Simulation summary

With r2SCAN, we obtain for a (010)-oriented surface of CuMgVO<sub>4</sub> (Cmcm) an ionisation energy of 5.86 eV.
With r2SCAN+U, we obtain for pyrochlore Lu<sub>2</sub>V<sub>2</sub>O<sub>7</sub> an average volume per atom of 11.0 Å³/atom.
Calculations on AlVTe<sub>2</sub>O<sub>8</sub> (P2<sub>1</sub>/c) with r2SCAN+U+rVV10 yield a theoretical E<sub>g</sub>^dir of 2.97 eV. Measurements on it find a band gap of 2.9 eV (UV-vis diffuse reflectance).
With at 0 K, r2SCAN, we obtain for ordered Sc<sub>0.25</sub>Al<sub>0.75</sub>N (Amm2) a largest clamped electro-optic coefficient of 1.98 pm/V, a clamped n³r/ε in the optimal direction (ε parallel to the applied field) of 2.28 pm/V and a max. n³r^S of 21.8 pm/V.
With the bands' velocities (r2SCAN, with PBEsol's spin-orbit correction), we obtain for Sn<sub>3</sub>Te (P4/mmm) a Drude plasma frequency from r2SCAN, SOC-corrected where applicable of 6.36 eV.
With r2SCAN, we obtain for BaRh<sub>2</sub>Zn<sub>3</sub> (Cmcm) a shear modulus of 24 GPa and a Young's modulus (Y) of 67 GPa.
Calculations on L10 PdAu (P4/mmm) with r2SCAN yield a ΔE<sub>f</sub> of -0.10 eV/atom.
Calculations on Hg3BeTe4 (I-42m) with HSE06 yield a theoretical E<sub>g</sub>^dir of 0.87 eV.
With r2SCANh, we obtain for AcBiO<sub>3</sub> (P2<sub>1</sub>/c) a ΔE<sub>f</sub> of -2.46 eV/atom.
With r2SCAN+rVV10, we obtain for Al<sub>2</sub>SnTe (I-42d) a r2SCAN Boltzmann-transport lattice thermal conductivity κ<sub>l</sub> along the best-conducting direction at 300 K of 19.31 W/(m·K).
Calculations on Cd<sub>3</sub>Te<sub>2</sub>Se (Imm2) with r2SCAN+rVV10 yield an average volume per atom of 32.4 Å³/atom.
Calculations on Ba4Mn3O10 (Cmce) with r2SCAN+U yield a net magnetization of 0.00 μB/atom.
With r2SCAN+rVV10, we obtain for C2H5N3S2 (P21/c) a net magnetization of 0.00 μB/atom.
Calculations on a (10-11)-oriented surface of Sc<sub>6</sub>VO<sub>12</sub> (R-3) with r2SCAN yield a γ<sub>surf</sub> of 0.96 J/m^2.
With Boltzmann equation in the hybrid HSE06, we obtain for Y<sub>2</sub>GaSe (Cmcm) (temperature: 300, grain: 1) an average phonon linewidth-to-frequency ratio at 300 K from the Boltzmann transport equation with HSE06 of 0.58 % and a κ<sub>C</sub>/(κ<sub>P</sub> + κ<sub>C</sub>) at 300 K (phonon BTE, HSE06) of 2.56 %.
With r2SCAN+U, we obtain for ZnNi4O5 (C2/m) (remark: without scattering by spins) a κ<sub>L</sub> along a at 300 K (BTE, r2SCAN+U) of 18.64 W/(m·K), a r2SCAN+U phonon thermal conductivity in the b direction at 300 K from the Boltzmann transport equation of 22.74 W/(m·K), a c-axis lattice thermal conductivity at 300 K from the Boltzmann transport equation with r2SCAN+U of 18.80 W/(m·K), a maximum directional κ<sub>L</sub> at 300 K from the r2SCAN+U phonon Boltzmann transport equation of 22.74 W/(m·K) and a r2SCAN+U BTE mean phonon thermal conductivity at 300 K neglecting phonon-isotope scattering of 19.73 W/(m·K).
Calculations on Y<sub>5</sub>SbTe<sub>4</sub> (I4/m) with r2SCAN+rVV10 yield a mass density of 6.15 g/cm3, an E<sub>hull</sub> (compound itself excluded from the hull) of 15 meV per atom, an E<sub>coh</sub> per atom of 5.00 eV/atom and a D(E<sub>F</sub>) of 0.54 per eV per atom.
With r2SCAN, we obtain for a (101)-oriented surface of YCu<sub>4</sub>Si<sub>3</sub> (P4/mmm) a γ<sub>surf</sub> of 1.43 J/m^2.
With r2SCAN, we obtain for Zr<sub>3</sub>O (Cmmm) a ΔE<sub>f</sub> of -1.52 eV/atom.
With r2SCAN, Reuss's bound at 300 K, we obtain for NaSrCu (P-3m1) a r2SCAN Reuss-averaged bulk modulus at 300 K of 10.9 GPa.
With BSE on r2SCAN, we obtain for (NH<sub>4</sub>)<sub>2</sub>TiF<sub>6</sub> (P-3m1) a N K-edge linear dichroism of 4.39 Mb and a Bethe-Salpeter exciton binding energy E<sub>b</sub> of the first N 1s absorption peak of -0.4 eV.
With r2SCAN+U, we obtain for Pr2NiO4 (I4/mmm) (remark: 4f moments left out) a maximum local magnetic moment of 1.59 μB, a saturation magnetic polarisation J<sub>s</sub> of 0.00 T and an energy gain of the FM state over the most stable alternative spin configuration of -148 meV per magnetic atom.
Calculations on Ag2GaAlO4 (P-3m1) with HSE06 yield a theoretical E<sub>g</sub>^dir of 3.84 eV, a mass density of 6.78 g/cm3 and an E<sub>hull</sub> (compound itself excluded from the hull) of 9 meV per atom.
With PBEsol, we obtain for Nb<sub>4</sub>SiTe<sub>4</sub> (Pbam) a net magnetization of 0.00 μB/atom.
With r2SCAN, we obtain for pyrite-type GeN2 (Pa-3) a shear modulus of 250 GPa and a Young's modulus (Y) of 574 GPa.
With the Boltzmann equation for a metal (r2SCAN, scaled by Ziman's formula, with PBEsol's spin-orbit correction), we obtain for TaBe2B2 (I4/mmm) a phonon contribution to the resistivity at 77 K from Ziman's formula with the r2SCAN functional and any spin-orbit coupling (SOC) correction of 1.00 μΩ cm.
Calculations on ordered Mg<sub>0.25</sub>Cd<sub>0.25</sub>Zn<sub>0.5</sub>Se (I-42m) with r2SCAN yield a mass density of 4.84 g/cm3, an E<sub>hull</sub> (compound itself excluded from the hull) of 17 meV per atom and an E<sub>coh</sub> per atom of 2.95 eV/atom.
Calculations on Cu5Au (Cmmm) (wavelength: 1550, thickness: 10) with r2SCAN, from the optical spectrum yield a Drude plasma frequency of 8.19 eV.
With HSE06, we obtain for CuGa<sub>2</sub>AsTe<sub>2</sub> (I-4m2) an a-axis lattice thermal conductivity at 300 K (BTE, HSE06) of 13.77 W/(m·K), a κ<sub>lat</sub> along the b axis at 300 K from the phonon Boltzmann equation in HSE06 of 13.77 W/(m·K), a κ<sub>L</sub> along c at 300 K (HSE06, phonon BTE) of 7.55 W/(m·K), a thermal-conductivity-weighted median phonon mean free path at 300 K from HSE06 BTE calculations of 106.8 nm, a HSE06-BTE average κ<sub>lat</sub> at 300 K with no isotope scattering of 12.02 W/(m·K) and a τ<sub>4ph</sub>⁻¹/τ<sub>tot</sub>⁻¹ for heat-carrying phonons at T = 300 K (HSE06, Boltzmann equation) of 14.5 %.
Calculations on Cd4O3(OH)2 (P-3m1) with r2SCAN, of the electrons alone, at long wavelengths yield an optical anisotropy Δn of 0.194 and an optical refractive index of 2.170.
With r2SCAN, we obtain for La<sub>3</sub>Pd<sub>5</sub> (Cmcm) an average volume per atom of 22.1 Å³/atom.
With the bands' velocities (r2SCAN, with PBEsol's spin-orbit correction), we obtain for Li<sub>2</sub>AuGa (F-43m) a Drude plasma frequency from r2SCAN, SOC-corrected where applicable of 7.67 eV.